Calculated properties

HSE06@PBE predicts that the β-trigermanium tetranitride (0001) surface (P6_3/m) (thickness t = 4.6 Å) has a calculated lowest direct bandgap of 1.608 eV. HSE gives hexagonal diamond elemental silicon (P6_3/mmc) a calculated lowest direct bandgap of 1.653 eV. Measurements on Si (Fd-3m) find a smallest direct gap of 3.5 eV (298 K, at zone centre). RPBE predicts that the wurtzite boron nitride (10-10) surface (thickness t = 13.2 Å) has a calculated lowest direct bandgap of 4.662 eV. Measurements on BN (hexagonal (layered), P63/mmc) find a smallest direct gap of 6.42 eV (film, 300 K, photocurrent excitation spectroscopy). GGA-PBEsol predicts that the ordered InP0.6As0.4 (11-20) surface (R3m) (thickness t = 6.3 Å) has a calculated lowest direct bandgap of 0.765 eV. Experimentally, InP0.6As0.4 (alloy, F-43m) has a band gap of 0.93 eV (film, 4 K, photoluminescence). LDA predicts that zircon-type ZrSiO4 has a calculated lowest direct bandgap of 5.051 eV. SCAN predicts that clausthalite (lead monoselenide) has a calculated lowest direct bandgap of 0.668 eV. As measured, it has a smallest direct gap of 0.29 eV (rocksalt, 300 K). HSE06@PBE gives the Sr2HfSiO6 (110) surface (Fm-3m) (thickness t = 5.5 Å) a calculated lowest direct bandgap of 3.037 eV. HSE03 predicts that HfSiC2 (P3m1) has a calculated lowest direct bandgap of 1.797 eV. HSE06@PBE gives the AlBNP (11-20) surface (P3m1) (thickness t = 11.1 Å) a calculated lowest direct bandgap of 2.271 eV. HSE06@PBE gives the corundum-type diindium trioxide (0001) surface (thickness t = 12.1 Å) a calculated lowest direct bandgap of 2.711 eV. As measured, bulk In2O3 (cubic, Ia-3) has a band gap of 2.8 eV. LDA gives HfSiO4 (Cmmm) a calculated lowest direct bandgap of 1.688 eV. LDA predicts that a film, in (010) orientation, of YScInN3 (around 7 Å in thickness, indices relative to the ordered structure's axes) has a calculated lowest direct bandgap of 1.286 eV. HSE gives the (110) surface of roquesite (copper indium disulfide) (thickness t = 3.9 Å) a calculated lowest direct bandgap of 2.461 eV. Experimentally, bulk CuInS2 (tetragonal, I-42d) has a band gap of 1.5 eV (direct). HSE gives the titanium(IV) oxide (010) surface (Pnma) (thickness t = 3.8 Å) a calculated lowest direct bandgap of 5.229 eV. Measurements on bulk TiO2 (anatase, I41/amd) find a smallest direct gap of 3.5 eV. GLLB-SC predicts that the (010) surface of SnGeTe2 (Cm) (6.4 Å film) has a calculated lowest direct bandgap of 0.792 eV. HSE06@PBE predicts that a (100) film of Mg2Ge3O8 (about 10 Å thick (on the ordered crystal's own axes), with Sn for the outermost Mg) has a calculated lowest direct bandgap of 4.728 eV. HSE06@PBE predicts that the InAlO3 (11-20) surface (R3m) (thickness t = 8.1 Å) has a calculated lowest direct bandgap of 3.176 eV. HSE06@PBE gives the GeSiN2O (001) surface (P2_1) (thickness t = 4.8 Å) a calculated lowest direct bandgap of 4.200 eV. LDA predicts that the ordered In0.5Al0.5P0.25As0.75 (010) surface (Cm) (thickness t = 8.2 Å) has a calculated lowest direct bandgap of 1.416 eV. HSE03 predicts that the wurtzite magnesium monoxide (10-10) surface (P6_3mc) (thickness t = 11.4 Å) has a calculated lowest direct bandgap of 4.237 eV. In experiments on bulk MgO (Fm-3m), the band gap is 7.83 eV. GGA-PBEsol gives yttrium sesquioxide (R-3c) a calculated lowest direct bandgap of 4.578 eV. In the lab, Y2O3 (Ia-3) shows a band gap of 5.5 eV. GGA-PBEsol gives the PbSn4Se5 (100) surface (I4/mmm) (thickness t = 4.2 Å) a calculated lowest direct bandgap of 1.369 eV. GGA-PBEsol predicts that the SrPbTe2 (11-20) surface (R-3m) (thickness t = 9.4 Å) has a calculated lowest direct bandgap of 1.745 eV. GGA-PBEsol predicts that the monoclinic lanthanum orthotantalate (001) surface (P2_1/c) (thickness t = 7.6 Å) has a calculated lowest direct bandgap of 4.090 eV. HSE06@PBE predicts that the PbFCl-type BaFI (100) surface (thickness t = 9.2 Å) has a calculated lowest direct bandgap of 4.585 eV. HSE predicts that the alpha-PbO2-type tin(IV) oxide (100) surface (Pbcn) (thickness t = 9.6 Å) has a calculated lowest direct bandgap of 2.429 eV. Measurements on SnO2 (Pbcn) find a band gap of 3.79 eV (film, (100) face, optical transmittance). HSE06@PBE predicts that the anti-PbCl2-type dicesium selenide (001) surface (thickness t = 21.4 Å) has a calculated lowest direct bandgap of 2.425 eV. GGA-PBEsol predicts that the carborundum (100) surface (Pmma) (thickness t = 9.0 Å) has a calculated lowest direct bandgap of 0.304 eV. In the lab, bulk SiC (3C, F-43m) shows a smallest direct gap of 6.0 eV (298 K). GGA-PBEsol predicts that the wurtzite cadmium monosulfide (11-20) surface (P6_3mc) (thickness t = 8.2 Å) has a calculated lowest direct bandgap of 1.871 eV. Experimentally, bulk CdS (P63mc) has a band gap of 2.42 eV. rev-vdW-DF2 predicts that the ordered Ga0.75Al0.25N (11-20) surface (P3m1) (thickness t = 4.7 Å) has a calculated lowest direct bandgap of 1.385 eV. Measurements on Ga0.75Al0.25N (alloy, P63mc) find a band gap of 3.95 eV (film, 106 nm, 300 K, spectroscopic ellipsometry). PBE0@PBE gives the (10-10) surface of wurtzite GaAs (P63mc) (7.0 Å film) a calculated lowest direct bandgap of 2.465 eV. In the lab, bulk GaAs (F-43m) shows a band gap of 1.4 eV (300 K). r²SCAN+rVV10 gives Hf2ZrTiS8 (P2/m) a calculated lowest direct bandgap of 0.843 eV.